Calculated properties

Q: What does r²SCAN+U give for Li2MnF5 (C2/c)?
A: The volume is 10 Å³/atom.
Experiment gives Li2MnF5 (C2/c) a volume of 10.62 Å³/atom (diffraction).

Q: What does HSE06 + SOC give for anti-bixbyite Zn3N2?
A: The undoped carriers of each sign (600 K) is 3.3e+15 per cm³ and the undoped carriers of each sign (900 K) is 1.3e+17 per cm³.

Q: What does HSE06 + SOC give for electrons in KNO3 phase IV (Pnma) (remark: The electrons are so heavy that they may hop rather than move in bands, which the calculation assumes)?
A: The Seebeck coefficient at 900 K (doping 1e+18 per cm³) is -820 μV/K, the Seebeck coefficient at 900 K (doping 1e+19 per cm³) is -621 μV/K, the Seebeck coefficient at 900 K (doping 1e+20 per cm³) is -423 μV/K and the Seebeck coefficient at 900 K (doping 1e+21 per cm³) is -222 μV/K.

Task: estimate the r²SCAN+rVV10 result for Ca3Sb2 (P-3m1).
Answer: mean on site force constant (Ca) 62 N/m and mean on site force constant (Sb) 81 N/m

Task: estimate the r²SCAN+rVV10 result for Ca4P2Te (I-42d) (at 600 K).
Answer: frequency below which heat is carried in 100 nm grains (50%) 58 cm-1 and frequency below which heat is carried in 100 nm grains (90%) 198 cm-1

Task: estimate the HSE06 + SOC result for holes in BaGe2O5 (Cmce).
Answer: highest power factor over relaxation time (300 K) 10 ×10¹⁰ W/(m K² s), highest power factor over relaxation time (600 K) 17 ×10¹⁰ W/(m K² s) and highest power factor over relaxation time (900 K) 25 ×10¹⁰ W/(m K² s)

Q: What does r²SCAN + SOC give for HoIrSi3 (I4mm) (remark: The undoped crystal's own electrons and holes change the coefficient by 10 μV/K or more up to 10²¹ per cm³ at 300 K, up to 10²¹ at 600 K and up to 10²¹ at 900 K, and the second set's often at heavier doping and lower temperature too. Those values hang on the overlap, and on giving electrons and holes the same relaxation time. In the DFT code and without spin-orbit coupling, HSE06 gives these bands no gap)?
A: The undoped conductivity over relaxation time (300 K) is 340 ×10¹⁸ per Ω m s, the undoped conductivity over relaxation time (600 K) is 350 ×10¹⁸ per Ω m s and the undoped conductivity over relaxation time (900 K) is 350 ×10¹⁸ per Ω m s.

Q: What does HSE06 + SOC give for holes in Zr2ON2 (P1)?
A: The Seebeck coefficient at 900 K (doping 1e+18 per cm³) is 718 μV/K, the Seebeck coefficient at 900 K (doping 1e+19 per cm³) is 520 μV/K, the Seebeck coefficient at 900 K (doping 1e+20 per cm³) is 322 μV/K and the Seebeck coefficient at 900 K (doping 1e+21 per cm³) is 127 μV/K.